DFT results

Q: What does HSE06+D3(BJ) give for InSbSe (space group Pm)?
A: The cell volume per atom is 31.4 Å^3/atom.

Q: What does HSE06 give for MnRh (space group Pm-3m) (remark: not the ground state)?
A: The cell volume per atom is 14.5 Å^3/atom.
Measurements on MnRh (Pm-3m) find a volume of 14.20 Å³/atom (diffraction).

Q: What does SOGGA11 give for Pt3Mn6WMo2 (space group C2/m) (remark: doubtful: it includes the strain energy of another functional's geometry)?
A: The E_f is -0.17 eV per atom.

Task: estimate the PET-MAD-S 1.6 (machine-learned potential) result for Hg2MgSSe2 (space group Cmc21).
Answer: cell volume per atom 27.3 Å^3/atom

Q: What does HSE06 give for In3Al2N2As3 (space group R3m) (on the lattice of In3Al2N2P3)?
A: The electronic density of states near the Fermi level (within about 0.2 eV) is 0.053 states/eV per atom.

Task: estimate the r2SCAN result for α-MgH2 (space group P42/mnm) (at 3 GPa).
Answer: bulk modulus 65 GPa
When MgH2 (TiO2 type, P42/mnm) at ambient pressure is measured, the bulk modulus is 45 GPa.

Q: What does r2SCAN+D3(BJ) give for nickel diselenide (space group P-3m1) (+2.4% equibiaxial strain in (0001))?
A: The out-of-plane strain normal to (0001) is -2.916 %.

Task: estimate the MS0 result for PbBa2F6 (space group Immm).
Answer: E_f -3.42 eV per atom